Task: estimate the PBE+D3 result for a P-on-O substitution (PO) (site 3 of 3) in alpha-CdO4S (1-in-16 replacement).
Answer: total spin magnetic moment of the cell 1 μ_B and maximum atom-resolved spin moment 0.393 μ_B

Task: estimate the GGA-PBE result for the (0001) surface of indium gallium oxide (InGaO3) (R-3, #148) (4.8 Å thick film).
Answer: mean NN distance 2.019 Å, distance between the top and bottom atomic planes of the slab 3.095 Å and shortest nearest-neighbor distance 2.017 Å

Q: What does GGA-PBEsol give for sodium oxide (Na2O) (Fm-3m, #225)?
A: The mean atomic volume is 14.1 Å³ per atom.
Experimentally, it has a volume of 14.25 Å³/atom (diffraction).

Q: What does PET-OMAD-S (machine-learned potential) give for the (11-20) surface of CdPbSSe (R3m, #160) (6.2 Å thick film)?
A: The E_surf is 0.36 J/m².

Task: estimate the GGA-PBE result for MgScIn5HfO12 (C2).
Answer: average distance from Sc to its 4 nearest neighbors 2.091 Å and average distance from In to its 4 nearest neighbors 2.094 Å

Task: estimate the r²SCAN result for a vanadium-on-Ti substitution (site 1 of 2) in hafnium titanium oxide (HfTi3O8) (Immm, #71) (1-in-9 replacement).
Answer: theoretical largest eigenvalue gap in the neighborhood of the Fermi level 0.911 eV and theoretical E_gap (HOMO-LUMO) 0.434 eV

Task: estimate the r²SCAN result for yttrium indium aluminum nitride (Y3InAlN5) (Imm2, #44).
Answer: theoretical energy gap 1.36 eV

Q: What does GGA-PBEsol give for a Sc-on-Ti substitution (ScTi) in C2SiTi (P6_3mc, #186) (1-in-8 replacement) (remark: doubtful: the moment doesn't fit the electron count, so bands are partly filled on this k-mesh)?
A: The total spin magnetic moment of the cell is 0.892 μ_B and the maximum atom-resolved spin moment is 0.103 μ_B.

Task: estimate the rigid-ion Morse (force field) result for O8Si2SnTi (P3m1, #156).
Answer: mean atomic volume 21.2 Å³ per atom

Task: estimate the vdW-DF-C09 result for a Mg-on-Na substitution (MgNa) in Na2OSb2Ti2 (I4/mmm, #139) (25% Mg-doped).
Answer: density of states within about 0.4 eV of the Fermi energy 0.500 states/eV per atom

Q: What does GGA-PBEsol give for a Ga-on-Si substitution (GaSi) (site 3 of 5) in Ge3Si5 (P3m1, #156) (1-in-20 replacement)?
A: The substitutional energy is 0.28 eV.

Q: What does GGA-PBE give for the (11-20) surface of Pb4SnSe3Te2 (R3m) (8.9 Å film)?
A: The E_surf is 0.21 J/m².

Q: What does GGA-PBE give for the (11-20) surface of niobium molybdenum nitride (NbMoN2) (P6_3/mmc, #194) (7.2 Å thick film)?
A: The density of states within about 0.2 eV of the Fermi energy is 0.631 states/eV per atom.

Q: What does GGA-PBE give for a neutral missing Mo atom (VMo) (site 2 of 2) in tungsten molybdenum nitride (W2MoN3) (P3m1, #156) (48-atom supercell, referenced to the pure elements)?
A: The ΔE_f is 1.37 eV.

Q: What does GGA-PBEsol give for a C-on-N substitution (CN) (next to 6 Al) in gallium aluminum nitride (GaAlN2) (R-3m, #166) (25% C-doped)?
A: The length of lattice vector a is 2.930 Å, the c is 29.62 Å, the average bond length at the dopant site (6 nearest neighbors) is 2.138 Å and the ΔV_atom/V_atom is 3.723 %.

Q: What does GGA-PBEsol give for a neutral missing Co atom (VCo) in cobalt nickel silicide (CoNiSi4) (P4/mmm, #123) (24-atom supercell, referenced to the pure elements)?
A: The ΔE_f is 3.25 eV.